DFT results

Within hybrid DFT (HSE06), KNa3Nb4O12 (Im-3m) is found to have an energy of formation of -2.6 eV per atom. Within HSE06+D3(BJ), neutral antisite selenium on the sulfur sublattice (next to 3 Zr) in Hf1 S4 Se2 Zr2 (#164) (36-atom cell) is found to have a computed widest gap near the Fermi level of 1.132 eV and a computed gap between filled and empty levels of 1.132 eV. As1 La2 Te1 (#166) was studied in DFT-PBEsol, where its density of states within about 0.2 eV of the Fermi level equals 0.440 states/eV per atom, its mean Fermi velocity equals 5.431 10⁵ m/s, its shear modulus (Hill average) equals 35.54 GPa, its Young's modulus (Hill average) equals 90.43 GPa, its elastic constant C11 equals 112.0 GPa and its elastic constant C12 equals 33.71 GPa. A tellurium-for-sulfur substitution in 2H-tantalum disulfide (#194) (1 in 16) was studied in HSE06+D3(BJ) (remark: doubtful: the cells may differ in a second way, such as a distortion that only some of them made, so their differences needn't come from the stated change), where its substitution energy equals 1.2 eV. A neutral antimony vacancy in Co4 Sb12 Sn1 (#204) (34-atom cell) was studied in DFT (LDA), where its density of states within about 0.4 eV of the Fermi level equals 0.253 states/eV per atom. Within PBEsol+DMFT, Cl substituting for S (next to 1 Ta and 2 V) in Ta2WVS8 (Pmm2) (1 in 16) is found to have a largest lasting moment of a d shell in the paramagnet of 0.874 μB and a largest instantaneous moment of a d shell of 1.965 μB. Within PBEsol+DMFT, Co4 Fe1 (#87) is found to have a largest lasting moment of a d shell in the paramagnet of 2.142 μB and a largest instantaneous moment of a d shell of 2.519 μB. Within MGGAC, the (11-20) facet of Br2 Li4 N1 Na1 (#166) (7.6 Å film) is found to have an electron affinity of 1.4 eV. Within DFT-PBEsol, the (001) facet of P1 Pd1 Sc1 (#62) (11.2 Å film) is found to have a work function of 3.2 eV. Within PBEsol+SOC, CsCeCdSe3 (Cmcm) (remark: doubtful: the moment doesn't fit the electron count, so bands are partly filled on this k-mesh) is found to have a largest spin moment on one atom of 0.913 μB and a largest orbital moment on one atom, in size of 0.719 μB. A scandium-for-zirconium substitution in ordered Hf0.5Zr0.5Ir2Zn (#123) (1 in 4) was studied in DFT-PBEsol (remark: doubtful), where its density of states within about 0.4 eV of the Fermi level equals 0.176 states/eV per atom. The (110) facet of Ag2 Sc1 Y3 (#123) (10.1 Å film) was studied in DFT-PBEsol, where its surface energy equals 1.1 J/m². Within DFT (r2SCAN), Hg3 Pb1 Se4 (#121) is found to have a hole mass (harmonic mean over directions) of 0.913 m_e and a highest zone-centre vibration of the computed cell of 162.0 cm⁻¹. Within DFT (r2SCAN), Mn1 Ti1 W2 (#216) is found to have a volume of 15 Å³ per atom. Cu1 Pt1 Sr1 Zn1 (#160) was studied in DFT (r2SCAN), where its lattice constant a equals 4.338 Å and its lattice constant c equals 15.79 Å. Within DFT (r2SCAN), Ga2 La2 Sn1 (#127) is found to have a lattice constant a of 7.499 Å and a lattice constant c of 4.698 Å. Within SCAN+rVV10, the (100) facet of Mg1 Sb2 Sr2 (#36) (7.1 Å film) is found to have an ionization potential of 3.9 eV. The (010) surface of La2PtAs (Cmcm) (11.8 Å film) was studied in SevenNet-l3i5 (machine-learned potential), where its surface energy equals 0.5 J/m². Within DFT-PBEsol, a silver-for-iron substitution (next to 8 Fe) in Fe9 Ni2 Pt1 (#123) (1 in 18) is found to have a lattice constant a of 3.595 Å, a lattice constant c of 10.84 Å, a mean distance from the doped site to its 8 nearest neighbours of 2.565 Å and a change in volume per atom of 0.941 %. Within DFT (r2SCAN), an arsenic-for-nitrogen substitution in N1 Ti2 Zn1 (#194) (1 in 8) is found to have a lattice constant a of 3.063 Å, a lattice constant c of 13.41 Å, a mean distance from the doped site to its 6 nearest neighbours of 2.322 Å and a change in volume per atom of 4.732 %. A15 Nb3Ge (Pm-3n) was studied in DFT-PBEsol, where its volume equals 17 Å³ per atom. In the lab, Nb3Ge (Pm-3n) shows a volume of 17.25 Å³/atom (diffraction). Within rev-vdW-DF2, neutral antisite tin on the hafnium sublattice in Hf1 Mg2 O6 Sn1 (#146) (40-atom cell, from the pure elements) (remark: doubtful: it includes the strain energy of another functional's geometry) is found to have a defect formation energy of 5.5 eV. Within DFT (LDA), the (0001) facet of Ag6 Al1 (#148) (9.3 Å film) (remark: doubtful: it includes the strain energy of another functional's geometry) is found to have a surface energy of 1.3 J/m². The (101) facet of Al1 Au1 S2 (#84) (16.7 Å film) was studied in mTASK, where its electron affinity equals 2.7 eV.